r2SCAN meta-GGA gives w-BN in No. 186 a calculated smallest direct gap of 8.956 eV. As measured, BN (hexagonal layered, P63/mmc) has a smallest direct gap of 6.36 eV (film, 300 K, photocurrent excitation spectroscopy). LAK predicts that fluorite-type AuAl₂ (+0.5% [111] uniaxial strain) has a V/N of 18.4 A^3/atom. When unstrained AuAl2 (Fm-3m) is measured, the volume is 18.00 Å³/atom (diffraction). PBE0@PBE gives hexagonal B₂NAs in No. 187 a calculated smallest direct gap of 1.369 eV. r2SCAN meta-GGA predicts that In3Cu5O4 in C2/m has an E_f of -0.47 eV/atom. GGA-PBEsol predicts that trigonal Sn₃N₄ (tin nitride) in No. 159 has a unit-cell edge length a of 9.107 Å, a length of lattice vector c of 6.591 Å, a crystal density of 5.783 g/cc, a mean NN distance of 2.030 Å and a closest interatomic contact involving tin of 2.025 Å. In experiments on Sn3N4 (γ, spinel, Fd-3m), the density is 7.42 g/cm³. GGA-PBE gives tetragonal MnSn₂ intermetallic in No. 140 (-1% [100] uniaxial strain) a magnetic moment per atom of 0.72 μB per atom. GGA-PBEsol gives zinc-blende GaAs in No. 216 (remark: doubtful: the gap is so narrow that the bands may be crossed or inverted) a calculated smallest direct gap of 0.079 eV. Experiment gives it a band gap of 1.43 eV (zincblende). r2SCAN meta-GGA predicts that monoclinic NiWO₄ (nickel tungsten oxide) in No. 13 (+1% [100] uniaxial strain) (remark: not the ground state; without LO-TO splitting) has a highest optical phonon frequency at Γ of 873 cm^-1. Experimentally, unstrained NiWO4 (monoclinic wolframite, P2/c) has a highest zone-centre phonon of 892 cm⁻¹ (single crystal, 300 K, polarized Raman scattering). GGA-PBEsol gives tetragonal Te₃MoO₁₂ in No. 83 a crystal density of 5.368 g/cc, a mean NN distance of 1.899 Å, a unit-cell edge length a of 5.230 Å, a length of lattice vector c of 7.584 Å and an average nearest-neighbor distance at the 5-coordinate Te site of 1.909 Å. GGA-PBE predicts that hexagonal TiVMo₂N₄ (titanium vanadium molybdenum nitride) in No. 187 (applied [11-20]–[0001] shear of +2.25%) has a D(E) averaged from about 0.4 eV below to about 0.4 eV above E_F of 0.367 states/eV per atom. WC predicts that rhombohedral ordered TlCl₀.₅Br₀.₅ in No. 166 has an E_f of -1.04 eV/atom. GGA-PBEsol predicts that orthorhombic Fe₂PtCo intermetallic in No. 47 has an E_f of -0.07 eV/atom. r2SCAN meta-GGA gives trigonal TaSi₄C₅ in No. 156 a D(E) averaged from about 0.2 eV below to about 0.2 eV above E_F of 0.216 states/eV per atom. GGA-PBEsol gives Cd3HgS3Se in Pm (+3% uniaxial strain along [001], other dimensions held) a mean NN distance of 2.569 Å, a minimum first-shell coordination distance d_min of Hg of 2.559 Å and a longest Hg–neighbour distance in the first coordination sphere of 2.655 Å. r2SCAN meta-GGA predicts that In2SeS in Pmn21 (+1.6% biaxial strain in the (001) plane) has a harmonic mean of the directional hole effective masses of 0.655 m0, a strain energy E_s of 1.991 meV per atom and an average in-plane normal stress (+ tensile, − compressive) of 0.783 GPa. GGA-PBEsol gives hexagonal LaCu₂ intermetallic in No. 191 (under an applied pressure of 6 GPa) a relative volume variation of -7.091 %. r2SCAN meta-GGA gives tetragonal ordered HgTe₀.₅S₀.₅ in No. 123 (remark: doubtful) a D(E) averaged from about 0.2 eV below to about 0.2 eV above E_F of 0.586 states/eV per atom and a mean Fermi speed of 5.540 10⁵ m/s. HSE06@PBE gives CuPt-ordered Ga₀.₅Al₀.₅As a calculated energy band gap of 1.36 eV. GGA-PBEsol predicts that monoclinic Ge₁₁C in No. 8 has a V/N of 20.9 A^3/atom. r2SCAN meta-GGA gives a 2D sheet of Sb₂OS₂ (uniaxially strained in-plane by +4.8%, normal to a shortest lattice vector, remaining dimensions unchanged) a mean NN distance of 2.274 Å, a thickness excluding van der Waals radii of 2.890 Å, a minimum first-shell coordination distance d_min of S of 2.413 Å and a longest S–neighbour distance in the first coordination sphere of 2.742 Å. GGA-PBEsol gives GeSi3O8 in P2/m (-0.8% uniaxial strain along [100]) a unit-cell edge length a of 4.213 Å, a b lattice parameter of 2.737 Å, a length of lattice vector c of 8.549 Å, a crystal density of 4.799 g/cc, a mean NN distance of 1.791 Å and a minimum first-shell coordination distance d_min of Ge of 1.843 Å. GGA-PBEsol predicts that 21R-SiC (applied [11-20]–[1-100] shear of +2.25%) has a harmonic mean of the directional hole effective masses of 0.687 m0, a strain energy E_s of 3.100 meV per atom and a shear stress of 4.266 GPa. Experiment gives unstrained SiC (alpha, wurtzite, P63mc) a hole mass of 1 m_e (300 K). SevenNet-l3i5 (machine-learned potential) gives orthorhombic Na₃Sb (sodium antimonide) in No. 25 (+1.6% [010] uniaxial strain) a strain energy E_s of 0.728 meV per atom and a uniaxial stress (+ tensile, − compressive) of 0.518 GPa. CHGNet 0.3.0 (machine-learned potential) gives monoclinic Ti₄CrMoN₆ (titanium chromium molybdenum nitride) in No. 12 a V/N of 9.6 A^3/atom. r2SCAN meta-GGA predicts that YSc2N3 in C2/m (+0.5% biaxial strain in the (001) plane) has a lowest zone-center optical phonon frequency (negative if imaginary) of 158.9 cm^-1. r²SCAN+D3(BJ) predicts that hexagonal B₂NP in No. 187 has an E_f of 0.13 eV/atom. MACE-MPA-0 (machine-learned potential) gives ScY2InO6 in R3 a V/N of 13.7 A^3/atom. r²SCAN0 gives In3P2As in P3m1 a calculated energy band gap of 1.89 eV. GGA-PBEsol predicts that hexagonal Hf₂Co₁₂P₇ (hafnium cobalt phosphide) in No. 174 (remark: doubtful: the average over energy may be far from the value at the Fermi level itself, and can even change the other way) has a spin polarization around the Fermi energy of -14.01 %. GGA-PBEsol predicts that orthorhombic NbSi₃C₂Ge₂ in No. 38 (under an applied pressure of 2.5 GPa) has a D(E) averaged from about 0.2 eV below to about 0.2 eV above E_F of 0.324 states/eV per atom. HSE06 hybrid DFT gives tetragonal ordered PbTi₀.₅Zr₀.₅O₃ in No. 107 a calculated smallest direct gap of 3.810 eV. GGA-PBE predicts that trigonal In₃ScAl₂N₆ (indium scandium aluminum nitride) in No. 157 (remark: doubtful) has an average high-frequency dielectric constant of 6.479 and a polarization-averaged long-wavelength refractive index of 2.545.